DFT (PBEsol) gives InP (indium phosphide) (P = 4 GPa) a unit-cell parameter a of 5.771 Å, a theoretical density of 5.037 g/cm^3, an average nearest-neighbor distance of 2.499 Å, a shortest P–neighbor distance in the first coordination shell of 2.499 Å, a longest P–X distance (X = first-shell neighbor) of 2.499 Å and a volume change of -5.130 %. In the lab, InP (cubic, F-43m) at ambient pressure shows a = 5.869 Å and a density of 4.81 g/cm³ (300 K).
DFT (PBEsol) predicts that AlB2-type B2Mg (P = 5 GPa) has a unit-cell parameter a of 3.035 Å, a c of 3.455 Å, a theoretical density of 2.767 g/cm^3, an average nearest-neighbor distance of 1.988 Å, a shortest Mg–neighbor distance in the first coordination shell of 2.461 Å and a longest Mg–X distance (X = first-shell neighbor) of 2.461 Å. Experimentally, B2Mg (AlB2 type, P6/mmm) at ambient pressure has a = 3.083, c = 3.521 Å. Experimentally, B2Mg (P6/mmm) at ambient pressure has a density of 2.63 g/cm³ (X-ray density).
DFT (PBEsol) predicts that AgAl intermetallic (Pmmn) has a unit-cell parameter a of 3.048 Å, a lattice parameter b of 3.880 Å, a c of 5.450 Å, a theoretical density of 6.950 g/cm^3 and an average nearest-neighbor distance of 2.690 Å.
DFT (PBEsol) predicts that GaP (gallium phosphide) (P = 1.5 GPa) has a unit-cell parameter a of 5.407 Å, a theoretical density of 4.231 g/cm^3, an average nearest-neighbor distance of 2.341 Å, a shortest Ga–neighbor distance in the first coordination shell of 2.341 Å, a longest Ga–X distance (X = first-shell neighbor) of 2.341 Å and a volume change of -1.694 %. In the lab, GaP (F-43m) at ambient pressure shows a = 5.451 Å (powder X-ray diffraction). In the lab, GaP (cubic, F-43m) at ambient pressure shows a density of 4.138 g/cm³ (300 K).
DFT (PBEsol) gives SrAl2Si2 (strontium aluminum silicide) (P-3m1) a unit-cell parameter a of 4.175 Å, a c of 7.323 Å, a theoretical density of 2.970 g/cm^3 and an average nearest-neighbor distance of 2.642 Å. Measurements on it find a = 4.19, c = 7.429 Å (trigonal CaAl2Si2-type, powder XRD).
DFT (PBEsol) gives KLaS2 (potassium lanthanum sulfide) (R-3m) (P = 4.5 GPa) a unit-cell parameter a of 4.145 Å, a c of 20.73 Å, a theoretical density of 3.909 g/cm^3, an average nearest-neighbor distance of 2.894 Å, a shortest K–neighbor distance in the first coordination shell of 3.084 Å and a longest K–X distance (X = first-shell neighbor) of 3.084 Å. As measured, KLaS2 (R-3m) at ambient pressure has a = 4.265 Å (X-ray diffraction).
DFT (PBEsol) gives Ni3Si (Pm-3m) (at 1.5 GPa) a unit-cell parameter a of 3.454 Å, a theoretical density of 8.228 g/cm^3, an average nearest-neighbor distance of 2.442 Å, a shortest Ni–neighbor distance in the first coordination shell of 2.442 Å, a longest Ni–X distance (X = first-shell neighbor) of 2.442 Å and a volume change of -0.616 %. In experiments on Ni3Si (Cu3Au type, Pm-3m) at ambient pressure, a = 3.507 Å. In experiments on Ni3Si (Pm-3m) at ambient pressure, the density is 7.87 g/cm³.
DFT (PBEsol) gives rock salt MgS a unit-cell parameter a of 5.178 Å, a theoretical density of 2.697 g/cm^3 and an average nearest-neighbor distance of 2.589 Å. Experimentally, it has a = 5.2 Å (298 K, X-ray powder diffraction) and a density of 2.68 g/cm³ (cubic, theoretical density).